First-principles data

According to DFT-LDA, NbTaC$_{2}$ [P$\bar{6}$m2, hexagonal] has a density of states within about 0.4 eV of the Fermi energy of 0.387 states/eV per atom. At the PBE+D4 level, a (100)-oriented anti-Ruddlesden-Popper Sr$_{4}$Sb$_{2}$O surface [I4/mmm, tetragonal] (4.9 Å thick film) shows a conduction band minimum below the vacuum level of 2.13 eV. At the DFT (PBEsol) level, a (001)-oriented FeF$_{2}$ surface [P4$_{2}$/mnm, tetragonal] (7.1 Å thick film) (remark: not the ground state) shows a surface energy γ of 0.54 J m-2. At the HSE06@PBE level, a (001)-oriented anatase-type ZrO$_{2}$ surface (10.7 Å thick film) shows an ionization potential of 7.15 eV. At the PET-OMat-S (machine-learned potential) level, a (11$\bar{2}$0)-oriented GaInPSb surface [R3m, rhombohedral] (6.4 Å thick film) shows a surface energy γ of 0.51 J m-2. At the DFT (PBEsol) level, a neutral Rh-site vacancy (VRh) (11-fold site) in Rh$_{3}$Si$_{2}$ [P$\bar{3}$m1, trigonal] (-1% biaxial (0001) strain, 30-atom supercell, Si-rich conditions) shows a ΔE$_{f}$ of 1.09 eV. According to r2SCAN meta-GGA, P substituting for S in KYS2 [R-3m] (1 in 26) has a lattice parameter along the a axis of 4.043 Å, a cell parameter along the c axis of 22.03 Å, a ⟨d$_{NN}$⟩ (dopant site, 3-fold coordination) of 2.832 Å and a per-atom volume change ΔV/V$_{0}$ of 0.363 %. According to r2SCAN meta-GGA, Al [Fm$\bar{3}$m, cubic] has a density of states within about 0.4 eV of the Fermi energy of 0.383 states/eV per atom. According to HSE06 hybrid DFT, a (100) slab of rutile (TiO$_{2}$) (4.6 Å thick film) has an ionization potential of 9.03 eV. In experiments on TiO2 (P42/mnm), the ionisation energy is 7.57 eV (single crystal, (001) face, UPS work function plus XPS valence-band edge). According to DFT (PBEsol), a (010)-oriented Ga$_{2}$AlInS$_{6}$ surface [Cm, monoclinic] (7.4 Å thick film) has a computed E$_{gap}$ of 0.70 eV. According to DFT (PBEsol), the (11-20) surface of CoCu [P-6m2] (4.9 Å film) has a work function of 4.54 eV. According to r2SCAN meta-GGA, MoTiN$_{2}$ [P$\bar{6}$, hexagonal] has a density of states within about 0.4 eV of the Fermi energy of 0.289 states/eV per atom. At the DFT (PBE) level, a (10$\bar{1}$0)-oriented NiAs-type CrSb surface (6.8 Å thick film) shows a density of states within about 0.2 eV of the Fermi energy of 0.443 states/eV per atom, an electron spin polarization in an energy window around E$_{F}$ of 65.87 % and a maximum site-projected spin moment of 3.497 μB. According to DFT (PBEsol), the (110) surface of CrTaO4 [I41md] (9.3 Å film) has an ionization potential of 5.98 eV. According to r2SCAN meta-GGA, CdO [Fm-3m] has a mean atomic volume of 13.2 Å³ per atom. As measured, CdO (Fm-3m) has a volume of 12.94 Å³/atom (diffraction). According to PET-MAD-S 1.6 (machine-learned potential), Nb2WRuN3 (niobium tungsten ruthenium nitride) [Imm2, #44] has a mean atomic volume of 11.4 Å³ per atom.